How well do first-principles methods describe KNO3-III?

### Lattice constant a
| source | value | notes |
|---|---|---|
| r2SCAN meta-GGA | 5.454 Å | calculated |
| GGA-PBE | 5.522 Å | calculated |
| GGA-PBEsol | 5.41 Å | calculated |
| expt. | 5.47 Å | single crystal, 298 K, single-crystal X-ray diffraction |
| expt. | 5.487 Å | diffraction |

### Volume
| source | value | notes |
|---|---|---|
| DFT-LDA | 13.26 Å³/atom | calculated |
| PET-MAD-S 1.6+D3(BJ) (machine-learned potential) | 14.41 Å³/atom | calculated |
| GGA-PBE | 16.6 Å³/atom | calculated |
| r2SCANh | 15.07 Å³/atom | calculated |
| r2SCAN meta-GGA | 15.09 Å³/atom | calculated |
| PET-OMAD-S+D3(BJ) (machine-learned potential) | 14.47 Å³/atom | calculated |
| r2SCAN+rVV10 | 14.24 Å³/atom | calculated |
| vdW-DF-cx | 15.11 Å³/atom | calculated |
| GGA-PBEsol | 15.32 Å³/atom | calculated |
| CHGNet 0.3.0 (machine-learned potential) | 16.59 Å³/atom | calculated |
| HSE06 hybrid DFT | 16.15 Å³/atom | calculated |
| rMS-RPBEl | 18.6 Å³/atom | calculated |
| SCAN | 14.8 Å³/atom | calculated |
| MACE-MPA-0 (machine-learned potential) | 16.68 Å³/atom | calculated |
| expt. | 15.53 Å³/atom | 298 K, diffraction |
| expt. | 15.92 Å³/atom | diffraction |
| expt. | 15.04 Å³/atom | 123 K, diffraction |

### Polarization
| source | value | notes |
|---|---|---|
| r2SCAN meta-GGA | 12.2 μC/cm² | calculated |
| expt. | 8 μC/cm² | spontaneous polarisation, along [001] |

### Lattice constant c
| source | value | notes |
|---|---|---|
| r2SCAN meta-GGA | 8.692 Å | calculated |
| GGA-PBE | 9.427 Å | calculated |
| GGA-PBEsol | 9.01 Å | calculated |
| expt. | 8.992 Å | 298 K, diffraction |